[PET-MAD-S 1.6 (machine-learned potential)] C40 TaSi2 (space group P6222), (0001) surface, 4.4 Å film: surface energy = 2.29 J/m^2
[HSE06] (0001)-oriented alpha-quartz SiO₂ surface (space group P3₂21), 9.1 Å thick: calculated energy gap = 5.37 eV; vs experiment: SiO2 (P3221): optical gap 8.5 eV (the onset of absorption, not the exciton's peak, at 80 K, by optical absorption, on a single crystal)
[PBEsol] Au₅Ag, (110) thin film, ~8 Å slab cut parallel to {210} of the cubic parent structure, with Pd occupying the outermost Au sites: calculated energy gap = 0.00 eV
[HSE06] Sb4SSeTe4 (space group C2/m), sheet, 2 layers: calculated Eg (direct) = 0.721 eV
[PBEsol] (110)-oriented SnGeSeTe surface (space group P4mm), 5.9 Å thick: electron affinity χ = 3.44 eV
[PBE] spinel CdAl2O4 (space group Fd-3m): orientationally averaged electronic relative permittivity εr,∞ = 3.747, orientationally averaged refractive index in the long-wavelength limit = 1.936, refractive index difference ne − no = 0.000
[r²SCAN] Ca₃GeO (space group Imma), antimony substituting for germanium, 1 in every 6 substituted: a-axis lattice constant = 6.663 Å, cell length b = 9.444 Å, lattice constant c = 6.676 Å, ⟨dNN⟩ (dopant site, 12-fold coordination) = 3.391 Å, lattice volume change on a per-atom basis = 0.713 %
[r²SCAN] TlAs (space group F-43m), (110) surface, 9.0 Å film: ionisation energy = 4.88 eV
[PBE] (001)-oriented FeB-type TiSi surface (space group Pnma), 9.9 Å thick (remark: doubtful: it includes the strain energy of another functional's geometry): surface energy = 2.42 J/m^2
[PBE+D3] Ga₄AlAs₅ (space group Cm), neutral arsenic interstitial, 30-atom simulation cell, with respect to the elemental phases (remark: doubtful: it includes the strain energy of another functional's geometry): defect formation energy = 2.94 eV
[r²SCAN] (110)-oriented Ti₃Co₂NiSi₃ surface (space group Amm2), 3.5 Å thick (remark: doubtful: it includes the strain energy of another functional's geometry): surface energy = 2.49 J/m^2
[HSE06] ScAlIn2O6 (space group R3), Y substituting for Al, 1 in 4: calculated largest energy gap near the Fermi level = 4.251 eV, calculated HOMO-LUMO energy gap ΔEHL = 4.251 eV
[PBEsol] (001)-oriented MnS₂ surface (space group Fd-3m), 7.0 Å thick: density of states within about 0.2 eV of the Fermi energy = 0.507 states/eV per atom, near-EF spin polarization = 2.60 %, max. atomic spin moment ms = 2.622 μ_B
[HSE03] ScCl₃, ultrathin sheet: calculated energy gap = 5.21 eV
[rSCAN] zinc-blende CdS (space group F-43m), (110) surface, 8.4 Å film: electron affinity χ = 4.31 eV; vs experiment: CdS (P63mc): electron affinity 4.5 eV
[RPBE] In6TeS5, sheet (remark: doubtful: it includes the strain energy of another functional's geometry): E_mix (reference: InTe and InS sheets of the same type) = 7.785 meV/atom